Calculated properties

As measured, unstrained Pt (Fm-3m) has a band gap of 0 eV (a metal, no gap). Pt (Fm-3m) (-3.6% uniaxial strain along [001], other dimensions held) was studied in HSE06, where its calculated Eg equals 0.00 eV.
C₃₈H₂₂ (No. 14) was studied in r²SCAN+D4 (remark: doubtful: the k-points may have missed a band edge, or a crossing of bands), where its CBM effective mass equals 3.17 m_0.
Within PBEsol, Al1 N1 Ti3 (No. 221) (+1.2% uniaxial strain along [001]) is found to have a V/N of 13.7 Å^3/atom.
Within HSE06+D3(BJ), C₆H₁₀Cl₄N₄Ni (No. 2) (on the lattice of C6H10Cl4N4Pt) is found to have a calculated Eg of 3.74 eV.
Fe1 Li1 O6 Pb2 (No. 87) was studied in MACE-MPA-0 (machine-learned potential) (remark: without LO-TO splitting), where its highest phonon wavenumber at q = 0 (without LO–TO splitting) equals 559 cm-1.
Within WC, Au1 Sb1 Sr2 (No. 225) is found to have an isotropic Poisson ratio (VRH) of 0.253, a longitudinal sound velocity vl (polycrystalline) of 3.334 km s⁻¹, a polycrystalline transverse sound velocity of 1.917 km s⁻¹ and a θD^el of 205.4 K.
Within r2SCAN, diiron silicide (No. 164) (+1.6% uniaxial strain along [0001], other dimensions held) (remark: doubtful) is found to have a DOS within ~0.2 eV of EF of 0.359 states/eV per atom, a spin polarization near the Fermi level of 59.30 % and a maximum atom-resolved spin moment of 2.773 μB.
Li1 Lu1 S2 (No. 166) was studied in PBEsol, where its εs equals 17.5.
Within PET-OMat-S (machine-learned potential), Mn2RuGaN (P4/mmm) is found to have a V/N of 11.6 Å^3/atom.
Within HSE06, Ca3Lu3As2PS3 (Cm) is found to have a V/N of 23.2 Å^3/atom.
PbBi2O6 (P-31m) was studied in rMS-RPBEl, where its orientationally averaged effective hole mass (harmonic average) equals 0.611 m_0.
Within M06-2X, ordered Ga₀.₁₂₅Al₀.₈₇₅P₀.₂₅As₀.₇₅ (No. 6) (+2% biaxial strain in the (100) plane, other dimensions held) is found to have a calculated Eg of 4.13 eV.
As measured, unstrained WB (I41/amd) has a band gap of 0 eV (a metal, no gap). α-tungsten monoboride (+1.5% uniaxial strain along [100]) was studied in PBEsol, where its calculated Eg equals 0.00 eV.
Within PBEsol, Ba3 Ge2 Pb2 Zn2 (No. 8) (on the lattice of Ba3Zn2Sn2Pb2) is found to have a calculated Eg of 0.00 eV.
Mg3 Se2 Sn1 Te2 (No. 160) was studied in PET-MAD-S 1.6 (machine-learned potential), where its V/N equals 25.0 Å^3/atom.
BeAg2SnTe4 (P1) was studied in LDA, where its calculated Eg equals 0.00 eV.
Within LDA, ordered Mg₀.₂₅Cd₀.₂₅Zn₀.₅S (No. 160) (+1.5% biaxial strain in the (0001) plane) is found to have a CBM effective mass of 0.16 m_0.
C1 Pb2 Sn1 (No. 40) (+0.5% biaxial strain in the (001) plane) was studied in PET-OMAD-S (machine-learned potential), where its V/N equals 25.7 Å^3/atom.
Within DD-r²SCANH, ordered AlAs₀.₈Sb₀.₂ (No. 82) is found to have a calculated Eg of 2.13 eV.
Within PET-OMat-S (machine-learned potential), Ni3 Pt1 S6 (No. 148) (R-3 order with 50% unlike pairs) is found to have a shear modulus (VRH average) of 41.07 GPa, a VRH Young's modulus of 110.3 GPa, a highest phonon frequency at q = 0 for the cell used in the calculation of 361.2 cm-1, a total energy with respect to the R3-ordered phase of -0.460 meV atom⁻¹, an isotropic Poisson ratio (VRH) of 0.343 and a longitudinal sound velocity vl (polycrystalline) of 5.366 km s⁻¹.
Within HSE06, Cs1 F6 K1 Sn1 (No. 149) is found to have a ρ_calc of 3.207 g/cc, an average nearest-neighbor distance ⟨dNN⟩ of 2.176 Å, a cell length a of 6.424 Å, a unit-cell edge length c of 5.862 Å and an average K-site bond length (6 nearest neighbors) of 2.653 Å.
Within PBEsol, B2 C1 Ni2 U1 (No. 139) (+1.5% uniaxial strain along [110]) is found to have a net magnetization of 0.00 Bohr magnetons per atom.
Within SevenNet-0 (machine-learned potential), Ba1 K2 O4 Pt1 (No. 119) (+2% biaxial strain in the (001) plane, other dimensions held) is found to have a strain energy of 7.595 meV atom⁻¹ and a mean biaxial stress (tension positive) of 3.080 GPa.
When Mn3 Pt1 (cubic, Pm-3m) is measured, the ordered moment is 3 μB (for Mn, 77 K). Within LDA, Mn3 Pt1 (No. 223) (spins parallel) is found to have a DOS within ~0.2 eV of EF of 1.462 states/eV per atom, a spin polarization near the Fermi level of 15.50 % and a maximum atom-resolved spin moment of 0.369 μB.